According to SCAN, SrCd2Ag3 (space group P6/mmm) has a density of states within about 0.2 eV of the Fermi level of 0.292 states/eV per atom.
According to PBEsol, ZrSiS (zirconium silicon sulfide) (space group P4/nmm) has an elastic constant C44 of 90.29 GPa, a Poisson's ratio (Hill average) of 0.230, a longitudinal speed of sound in a polycrystal of 7.184 km/s, a transverse speed of sound in a polycrystal of 4.255 km/s and an elastic Debye temperature of 549.9 K.
At the PET-OMAD-S (machine-learned potential) level, CdPbAs2 (space group P-4m2) shows an elastic constant C44 of 24.35 GPa, a Poisson's ratio (Hill average) of 0.334, a longitudinal speed of sound in a polycrystal of 3.257 km/s, a transverse speed of sound in a polycrystal of 1.625 km/s and an elastic Debye temperature of 175.8 K.
At the LDA level, Zn2Cu (space group P4/nmm) shows a density of states within about 0.2 eV of the Fermi level of 0.211 states/eV per atom.
At the PBEsol level, Y2PtIn (space group P4/mmm) (remark: doubtful) shows a mean Fermi velocity of 3.825 10⁵ m/s.
According to HSE06, ordered Ta0.5Nb0.5Mo4 (space group Cmmm) ((001) plane strained biaxially by +2%) (remark: doubtful) has a density of states within about 0.2 eV of the Fermi level of 0.364 states/eV per atom and an energy relative to the unstrained cell of 15.97 meV/atom.
At the PBEsol level, CaBi (space group P6_3/mmc) ((0001) plane strained biaxially by +1.6%) (remark: doubtful) shows an energy relative to the unstrained cell of 4.369 meV/atom.
At the r²SCAN level, wurtzite zinc oxide (space group P6_3mc) shows a volume of 11.9 Å³ per atom. When it is measured, the volume is 11.90 Å³/atom (298 K, diffraction).
At the r²SCAN+D3(BJ) level, InNbO4 (space group Cmcm) shows a volume of 14.6 Å³ per atom. When InNbO4 (P2/c) is measured, the volume is 11.96 Å³/atom (diffraction).
At the HSE06 level, Pd5In (space group P4/mmm) shows a volume of 15.8 Å³ per atom.
At the r²SCAN level, PtGe (space group P4/nmm) shows a resistivity at 300 K of 11.7 μΩ cm.
According to vdW-DF3-opt2, ScHfIr2 (space group I4/mmm) has a volume of 16.8 Å³ per atom.
According to RPA@r²SCAN, SrSnS2 (space group P4/mmm) has a formation energy of -1.51 eV per atom.
At the LDA level, CaBiAlO4 (space group C2/m) shows a calculated band gap of 3.35 eV.
According to HSE06, OsO2 (space group P42/mnm) (+5.4% shear strain between [110] and [001]) has a calculated band gap of 0.00 eV.
At the r²SCAN level, Ni4TiGe3 (space group Im-3m) shows a density of states within about 0.2 eV of the Fermi level of 0.708 states/eV per atom.
According to PBEsol, CsAlO2 (cesium aluminate) (space group I4_1/amd) has a calculated smallest direct gap of 4.442 eV.
At the PBEsol level, KAcTe2 (space group R-3m) shows a highest zone-centre vibration of the computed cell of 126.5 cm⁻¹.
According to WC, LiGaSeS (space group I2_12_12_1) has a mean electron effective mass of 0.27 electron masses.
According to DD-RSH-CAM, SrCoO6Br (space group P312) (-0.5% uniaxial strain along [0001]) has a calculated band gap of 4.70 eV.
According to SCAN, NiCo3GeSi3 (space group R3) (remark: doubtful: it includes the strain energy of another functional's geometry) has a formation energy of -0.43 eV per atom.
At the HSE06 level, Pb3GeS4 (space group R-3m) (using the Pb3SnS4 cell parameters) shows a mean distance to the nearest neighbour of 2.945 Å and a mean distance from the Ge site to its 6 nearest neighbours of 2.836 Å.
At the PBEsol level, RbNiSbF6 (space group P3) shows a calculated band gap of 1.52 eV.
At the GW (G₀W₀@HSE06) level, ordered Ba0.5Sr1.5MgP2 (space group Cm) shows a calculated band gap of 2.16 eV.